First-principles data

We ran r2SCAN+rVV10 on Pr<sub>3</sub>NiTe(10-2) (P2<sub>1</sub>/m, No. 11) (spin polarization neglected) and found that its surface energy σ is 0.86 J/m².
In the lab, V2O5 (Pmmn) shows a volume of 12.80 Å³/atom (292 K, diffraction). When V2O5 (P4) is calculated with r2SCAN meta-GGA, the atomic volume is 12.8 Å³ per atom.